Calculated properties

cubic Au1 Ga1 Li2 (space group F-43m), at 5 GPa | DFT-r2SCAN | lattice constant a: 6.046 Å | density: 8.433 g/cm³ | mean distance to the nearest neighbour: 2.618 Å | shortest distance from Ga to its first shell of neighbours: 2.618 Å | longest distance from Ga to its first shell of neighbours: 2.618 Å | change in volume: -6.005 % [experiment: Au1 Ga1 Li2 (F-43m) at ambient pressure: a = 6.188 Å (diffraction)]
cubic Ge1 Li3 (space group Fm-3m) | DFT-PBEsol (remark: doubtful) | lattice constant a: 6.158 Å | mean distance to the nearest neighbour: 2.667 Å
Ni2Ag3Cu2Ga (space group Pmmm), at 3 GPa | DFT-PBE | lattice constant a: 3.798 Å | lattice constant b: 4.019 Å | lattice constant c: 7.264 Å | density: 9.552 g/cm³ | mean distance to the nearest neighbour: 2.604 Å | shortest distance from Cu to its first shell of neighbours: 2.613 Å
perovskite BaZrS3 (space group Pnma), +1% biaxial strain in the (100) plane | DFT-r2SCAN | lattice constant a: 8.689 Å | lattice constant b: 3.939 Å | lattice constant c: 14.59 Å | density: 4.321 g/cm³ | mean distance to the nearest neighbour: 2.664 Å | shortest distance from Ba to its first shell of neighbours: 3.197 Å [experiment: BaZrS3 (Pnma): a = 7.061, b = 9.977, c = 7.014 Å (powder XRD, on the paper's own axes)]
tetragonal Nb1 O6 Sr2 W1 (space group P4/m), at 4 GPa | DFT-r2SCAN | lattice constant a: 5.631 Å | lattice constant c: 3.991 Å | density: 7.190 g/cm³ | mean distance to the nearest neighbour: 2.137 Å | shortest distance from O to its first shell of neighbours: 1.989 Å | longest distance from O to its first shell of neighbours: 2.003 Å
cubic ordered Sn0.5Ge0.5 (space group F-43m), +0.5% uniaxial strain along [111] | DFT-PBE | lattice constant a: 6.220 Å | density: 5.280 g/cm³ | mean distance to the nearest neighbour: 2.692 Å | shortest distance from Sn to its first shell of neighbours: 2.692 Å | longest distance from Sn to its first shell of neighbours: 2.697 Å | mean transverse strain: -0.102 %
hexagonal O2 Ti1 (space group P6_422), -2% biaxial strain in the (0001) plane | DFT-PBEsol | lattice constant a: 5.594 Å | lattice constant c: 6.434 Å | density: 2.281 g/cm³ | mean distance to the nearest neighbour: 1.803 Å | shortest distance from O to its first shell of neighbours: 1.803 Å | longest distance from O to its first shell of neighbours: 1.803 Å [experiment: unstrained O2 Ti1 (rutile, P42/mnm): density = 4.2 g/cm³ (293 K)]
Li4Mg2PbSn (space group R-3m), +3% uniaxial strain along [0001] | DFT-PBE | lattice constant a: 4.764 Å | lattice constant c: 24.09 Å | density: 4.232 g/cm³ | mean distance to the nearest neighbour: 2.925 Å | shortest distance from Li to its first shell of neighbours: 2.914 Å | longest distance from Li to its first shell of neighbours: 3.052 Å
monoclinic Co1 Na2 O4 Sn1 (space group C2/m) | DFT-r2SCAN | lattice constant a: 10.81 Å | lattice constant b: 3.114 Å | lattice constant c: 5.461 Å | density: 5.275 g/cm³ | mean distance to the nearest neighbour: 2.157 Å | β of the conventional cell: 99.85 °
NaLuCo2F8 (space group I422) | PBE+U | lattice constant a: 5.342 Å | lattice constant c: 10.38 Å
Ca1 O1, at 0.5 GPa | DFT-PBE | lattice constant a: 4.823 Å | density: 3.320 g/cm³ | mean distance to the nearest neighbour: 2.412 Å | mean distance from the O site to its 6 nearest neighbours: 2.412 Å [experiment: Ca1 O1 (cubic, Fm-3m) at ambient pressure: a = 4.811 Å; Ca1 O1 (halite, Fm-3m) at ambient pressure: density = 3.35 g/cm³ (calculated from molar volume)]
α-Si3N4 (space group P31c), -1% biaxial strain in the (0001) plane | DFT-PBEsol | lattice constant a: 7.717 Å | lattice constant c: 5.685 Å | density: 3.179 g/cm³ | mean distance to the nearest neighbour: 1.731 Å | shortest distance from Si to its first shell of neighbours: 1.726 Å | longest distance from Si to its first shell of neighbours: 1.753 Å [experiment: unstrained Si3N4 (α, P31c): a = 7.76, c = 5.62 Å, density = 3.2 g/cm³ (300 K)]
tetragonal Hf1 O2 (space group P4_2/nmc), at 2 GPa | DFT-PBE | lattice constant a: 3.579 Å | lattice constant c: 5.199 Å | density: 10.50 g/cm³ | mean distance to the nearest neighbour: 2.063 Å | mean distance from the Hf site to its 4 nearest neighbours: 2.063 Å [experiment: Hf1 O2 (phase not stated) at ambient pressure: density = 10.108 g/cm³ (X-ray diffraction)]
tetragonal Cu2 In1 Se4 Tl1 (space group I-4), +1.2% uniaxial strain along [001] | DFT-PBE | lattice constant a: 5.883 Å | lattice constant c: 12.07 Å | density: 6.059 g/cm³ | mean distance to the nearest neighbour: 2.511 Å | shortest distance from Cu to its first shell of neighbours: 2.445 Å | longest distance from Cu to its first shell of neighbours: 2.451 Å
TaNbN2 (space group Cm), -3% biaxial strain in the (010) plane | DFT-r2SCAN | lattice constant a: 16.38 Å | lattice constant b: 3.367 Å | lattice constant c: 5.513 Å | density: 9.891 g/cm³ | mean distance to the nearest neighbour: 2.043 Å | shortest distance from Nb to its first shell of neighbours: 2.024 Å
tetragonal Co1 Cu2 Ti1 (space group P4mm), at 6 GPa | DFT-PBEsol | lattice constant a: 3.005 Å | lattice constant c: 5.193 Å | density: 8.280 g/cm³ | mean distance to the nearest neighbour: 2.426 Å | shortest distance from Cu to its first shell of neighbours: 2.428 Å | longest distance from Cu to its first shell of neighbours: 3.005 Å